First-principles data

GeS in R3m by LDA -> second-order elastic constant C33 67.97 GPa, second-order elastic constant C44 59.73 GPa, Poisson's ratio νH in the Hill approximation 0.211, longitudinal wave velocity of the polycrystalline aggregate 5.009 km s⁻¹, vt (polycrystal) 3.030 km s⁻¹, Debye characteristic temperature from elastic data 374.2 K
L12 Ni3Si by MS2 (remark: doubtful) -> DOS within ~0.2 eV of EF 0.515 states/eV per atom
CaCu5-type LaCo5 in P6/mmm by r2SCAN -> total magnetic moment per atom 1.29 μB per atom; vs observed: saturation moment per atom = 1.18 μB (CaCu5 type)
vacancy-ordered double perovskite Cs2SnBr6 in Fm-3m by PBE+D3(BJ) (remark: without LO-TO splitting) -> ω_max(Γ) 200 1/cm; vs observed: highest zone-centre phonon = 222 cm⁻¹ (298 K, nu3 (t1u) mode)
Au in Fm-3m by CHGNet 0.3.0 (machine-learned potential) -> atomic volume 18.1 Å³ per atom; vs observed: volume = 16.88 Å³/atom (293 K, diffraction)
Pb3SSe2 in I4/mmm by PBE -> ΔHf -0.56 eV/atom
CdSnGe2O7 in C2, -1% uniaxial strain along [100] by LDA -> computed minimum direct band gap 1.893 eV
ScIn2Fe3O9 in Cmc21 by PBE+U -> maximum spin magnetic moment on a single atom 4.260 μ_B
wurtzite CdO by MACE-MPA-0 (machine-learned potential) -> atomic volume 17.0 Å³ per atom; vs observed: CdO (Fm-3m): volume = 12.94 Å³/atom (diffraction)
Rb4HgP2 in R-3m by PBEsol -> Debye characteristic temperature from elastic data 141.5 K
Pb2TiTaO6 in P4/mmm by SCAN (remark: doubtful) -> maximum spin magnetic moment on a single atom 0.534 μ_B
rock-salt InSb in Fm-3m by LDA -> second-order elastic constant C44 7.41 GPa
MnVP2 in P-3m1 by PBEsol -> DOS within ~0.2 eV of EF 0.737 states/eV per atom, average Fermi velocity 2.402 10⁵ m/s, spin polarisation of the electronic states near the Fermi level -3.53 %, maximum spin magnetic moment on a single atom 1.788 μ_B
Al4B3P7 in Cm, +0.5% biaxial strain in the (001) plane by PET-OMAD-S+D3(BJ) (machine-learned potential) -> strain energy per atom 0.577 meV/atom, ⟨σ∥⟩ (tension positive) 1.134 GPa
Ba2ZrGeO6 in Amm2, same cell size and shape as Pb2ZrGeO6 by PBEsol -> computed energy band gap 2.71 eV
Pb2ZrTiO6 in I4mm by PBEsol (remark: doubtful) -> electron band mass 0.82 m₀